Simulation summary

DFT (PBEsol) run on Cr3 Hf2 Mn1 (space group R-3m, rhombohedral), uniaxially strained by +1.2% along [11-20] finished: lowest optical phonon at the zone centre (negative if imaginary) = 158.1 cm⁻¹
PET-OMat-S+D3(BJ) (machine-learned potential) run on Cd1 Hg2 S2 Se1 (space group C2, monoclinic) finished: formation energy = -0.34 eV/atom
r2SCAN meta-GGA run on Ga1 Li2 S4 Tl1 (space group I-4, tetragonal), fixed Li2TlGaSe4 cell finished: static dielectric constant = 10.8
HSE12s run on NiAu3 (space group P4/mmm) finished: volume = 15.7 Å³/atom
HSE06 hybrid DFT run on Pt3 Zn5 (space group Cmmm, orthorhombic) finished: calculated band gap = 0.00 eV
DFT (PBEsol) run on ZnSO4 (space group I-4) finished: lowest optical phonon at the zone centre (negative if imaginary) = 99.88 cm⁻¹
PET-OMat-S+D3(BJ) (machine-learned potential) run on CuF3 (space group C2/m), -1.6% biaxial strain in the (001) plane finished: volume = 12.3 Å³/atom
r2SCAN meta-GGA run on MoPt2 (space group Immm), -2% uniaxial strain along [010] finished: lowest optical phonon at the zone centre (negative if imaginary) = 112.6 cm⁻¹
DFT (PBEsol) run on ordered W0.5Mo0.5O2 (space group Imm2, orthorhombic) finished: density of states within about 0.2 eV of the Fermi level = 0.467 states/eV per atom
WC run on Hf2 Pd1 Ru1 (space group Fm-3m, cubic) finished: lowest optical phonon at the zone centre (negative if imaginary) = 115.1 cm⁻¹
r2SCAN+SOC run on Al2 P2 Sr1 (space group R-3m, rhombohedral), fixed SrIn2P2 cell finished: calculated smallest direct gap = 0.898 eV
PET-OMAD-S+D3(BJ) (machine-learned potential) run on Ba4MgS5 (space group R-3m) finished: elastic constant C44 = 40.10 GPa, Poisson's ratio (Hill average) = 0.304, longitudinal speed of sound in a polycrystal = 4.403 km/s, transverse speed of sound in a polycrystal = 2.338 km/s, elastic Debye temperature = 257.6 K
DFT (PBEsol) run on Br1 Cl1 O2 Sr2 Zn1 (space group I4mm, tetragonal) finished: mean electron effective mass = 0.34 m_e
SG4 run on Ca1 In1 Mg1 Sc1 (space group F-43m, cubic) finished: elastic constant C44 = 50.03 GPa, Poisson's ratio (Hill average) = 0.231, longitudinal speed of sound in a polycrystal = 4.847 km/s, transverse speed of sound in a polycrystal = 2.865 km/s, elastic Debye temperature = 324.4 K
revTPSS run on Ag1 Pd1 Y2 (space group P4/mmm, tetragonal) finished: density of states within about 0.2 eV of the Fermi level = 0.771 states/eV per atom, mean Fermi velocity = 5.219 10⁵ m/s
optB88-vdW run on Ag1 Ga1 S1 Te1 (space group I2_12_12_1, orthorhombic) finished: formation energy = -0.40 eV/atom
DFT-LDA run on rhombohedral Al4C3 (space group R-3m), +5.4% shear strain between [0001] and [11-20] finished: calculated band gap = 1.25 eV; vs observed: unstrained Al4C3 (R-3m): band gap = 2.0 eV (approximate value)
DFT (PBEsol) run on InGaO3 II, (11-20) biaxial strain, ε = +0.8% finished: volume = 11.7 Å³/atom; vs observed: unstrained InGaO3 (P63/mmc): volume = 11.42 Å³/atom (diffraction)
DFT-LDA run on Ti5V3 (space group P4/mmm) finished: volume = 14.6 Å³/atom
DFT (PBEsol) run on AgCuCdSnSeS3 (space group P1) finished: shear modulus (Hill average) = 19.48 GPa, Young's modulus (Hill average) = 53.14 GPa, highest zone-centre vibration of the computed cell = 310.4 cm⁻¹, energy of mixing from AgCuCdSnSe4 and AgCuCdSnS4 in the I-4 structure = 1.560 meV/atom, Poisson's ratio (Hill average) = 0.364, longitudinal speed of sound in a polycrystal = 4.170 km/s
BEEF-vdW run on IrPTe (space group Pca21) finished: formation energy = -0.45 eV/atom
r2SCAN meta-GGA run on H2 Hf1 Se1 (space group R3m, rhombohedral) (remark: without LO-TO splitting) finished: highest zone-center phonon frequency = 1396 cm-1
rev-vdW-DF2 run on Pt1 Rh3 (space group Pm-3m, cubic) finished: formation energy = -0.02 eV/atom
MS2 run on Ni1 Ru2 (space group P-3m1, trigonal), (0001) biaxial strain, ε = +2.4% finished: density of states within about 0.2 eV of the Fermi level = 1.429 states/eV per atom, mean Fermi velocity = 3.535 10⁵ m/s, energy relative to the unstrained cell = 27.64 meV/atom, mean in-plane stress, positive in tension = 13.96 GPa
DFT (PBEsol) run on Cs2 Li4 P1 Sb1 (space group Pmm2, orthorhombic) finished: formation energy = -0.55 eV/atom
HSEsol run on Br6 Sn1 Zr1 (space group R-3, rhombohedral) finished: calculated smallest direct gap = 2.566 eV, shear modulus (Hill average) = 10.67 GPa, Young's modulus (Hill average) = 26.57 GPa, elastic constant C11 = 29.78 GPa, elastic constant C12 = 6.72 GPa, elastic constant C13 = 13.08 GPa
r2SCAN+rVV10 run on HgBe3Se3Te (space group P3m1) finished: volume = 21.2 Å³/atom
DFT (PBEsol) run on In1 K1 S1 (space group P2_1/m, monoclinic) finished: calculated band gap = 0.83 eV
MACE-MPA-0+D3(BJ) (machine-learned potential) run on Al2 Br1 I1 S2 (space group Pmm2, orthorhombic) finished: bulk modulus = 27 GPa
MGGAC run on Cd1 Mg1 Se2 Te2 Zn2 (space group C2, monoclinic) finished: hole mass (harmonic mean over directions) = 0.413 m_e
M06-SX run on CsPbCl3 (space group Pm-3m), on the lattice of CsYbCl3 finished: calculated band gap = 2.16 eV
r2SCAN meta-GGA run on wurtzite CdS (space group P63mc) finished: lowest optical phonon at the zone centre (negative if imaginary) = 42.30 cm⁻¹, mean lattice thermal conductivity at 300 K = 14.77 W/(m K), lattice thermal conductivity across the c axis at 300 K = 14.57 W/(m K), lattice thermal conductivity along the c axis at 300 K = 15.17 W/(m K), mean lattice thermal conductivity at 300 K with a single isotope of each element = 15.54 W/(m K); vs observed: thermal conductivity = 20 W/(m K) (283 K, handbook value), thermal conductivity = 14 W/(m K) (greenockite, in the basal plane), thermal conductivity = 20 W/(m K) (along c, 300 K)